Crystal  Space group  System  Functional  Isotropic shear modulus [GPa]  Isotropic Young's modulus [GPa]  Isotropic Poisson's ratio  Elastic constant C11 [GPa]  Elastic constant C12 [GPa]  Elastic constant C13 [GPa]  experiment
CeS  Fm3̄m  -  BLYP  43.5  106  0.216  168  9.4  9.4  -
rock salt SmTe  Fm3̄m  4f states included as valence states  r2SCAN0  24.2  59.2  0.224  89.4  8.8  8.8  -
BaMgF₄  Cmc2₁  -  r2SCAN+D4  34.6  87.4  0.262  144  34.8  67.2  shear modulus = 33.18 GPa (orthorhombic, 293 K, Hill average of measured single-crystal constants, ultrasonic pulse), Poisson's ratio = 0.269 (orthorhombic, 293 K, Hill average of single-crystal constants, ultrasonic pulse)
beta-Mo₂N  -  -  rVV10  82.4  225  0.369  510  138  230  Mo2N (fcc, Fm-3m): Young's modulus = 401 GPa (film, nanoindentation)
rhombohedral LiNbO₃  R3c  -  DFT-PBE  54.9  140  0.273  182  57.7  58.4  shear modulus = 66.86 GPa (trigonal, single crystal, 298 K, Hill average of single-crystal constants, adiabatic, ultrasonic pulse), Young's modulus = 170 GPa, Poisson's ratio = 0.25, C11 = 203 GPa (single crystal, constant field), C12 = 53 GPa (single crystal), C13 = 75 GPa (single crystal, constant field)
Eu₃Fe₅O₁₂  Ia3̄d  -  r2SCAN+D4  72.2  187  0.299  258  104  104  shear modulus = 74.5 GPa (garnet, 298 K, Hill average of single-crystal stiffnesses), Young's modulus = 192.6 GPa (garnet, 298 K, Hill average of single-crystal stiffnesses), Poisson's ratio = 0.293 (garnet, 298 K, Hill average of single-crystal stiffnesses), C11 = 251 GPa (ultrasonic velocities), C12 = 107 GPa (garnet)
zircon-type HoVO₄  -  -  SCAN  53.8  144  0.339  264  56.3  97.0  C11 = 246.4 GPa
Nb₄AlC₃ MAX phase  -  -  RPBE  144  350  0.220  412  117  122  shear modulus = 127 GPa, Young's modulus = 306 GPa, Poisson's ratio = 0.2 (413 MAX phase)
rock salt KBr  Fm3̄m  -  PBE0  7.97  20.2  0.265  32.7  5.1  5.1  shear modulus = 7.2 GPa (rocksalt), Young's modulus = 26.9 GPa (cubic, single crystal), Poisson's ratio = 0.276 (298 K, adiabatic, Hill average of single-crystal elastic constants, ultrasonic), C11 = 34.2 GPa (293 K), C12 = 5.8 GPa (NaCl type, single crystal, 298 K, adiabatic)
GGG (Gd₃Ga₅O₁₂)  -  -  rev-vdW-DF2  79.2  204  0.287  260  110  110  shear modulus = 88.3 GPa (garnet, 298 K, Hill average of single-crystal stiffnesses), Young's modulus = 226.2 GPa (garnet, 298 K, Hill average of single-crystal stiffnesses), Poisson's ratio = 0.282 (garnet, single crystal, 293 K, Hill average of single-crystal constants, adiabatic, ultrasonic pulse), C11 = 285.7 GPa (ultrasonic velocities), C12 = 114.9 GPa (garnet, single crystal, 293 K)
delafossite AgGaO₂  R3̄m  -  AM05  49.7  134  0.353  241  87.9  80.8  -
hawleyite (CdS)  -  -  LAK  18.6  50.4  0.356  72.1  51.3  51.3  CdS (P63mc): shear modulus = 15 GPa, Young's modulus = 42 GPa; CdS (hexagonal, P63mc): Poisson's ratio = 0.38 (polycrystal, 293 K)
AlO(OH)  Pmn2₁  -  PBE0  143  334  0.170  436  74.4  107  shear modulus = 145.2 GPa (single crystal, Brillouin scattering)
SrIn₂As₂  P6₃/mmc  -  revTPSS  28.6  70.8  0.241  85.6  26.2  25.9  -
CsCl-type TmCd  Pm3̄m  -  r2SCAN0  39.8  100  0.256  96.9  54.0  54.0  -
corundum (Al₂O₃)  -  -  DFT (r2SCAN)  168  414  0.234  506  165  121  shear modulus = 162 GPa (corundum), Young's modulus = 380 GPa (FP fiber), Poisson's ratio = 0.23, C11 = 497.5 GPa (sapphire, single crystal), C12 = 159 GPa (α (sapphire), single crystal), C13 = 116 GPa (trigonal (rhombohedral), single crystal)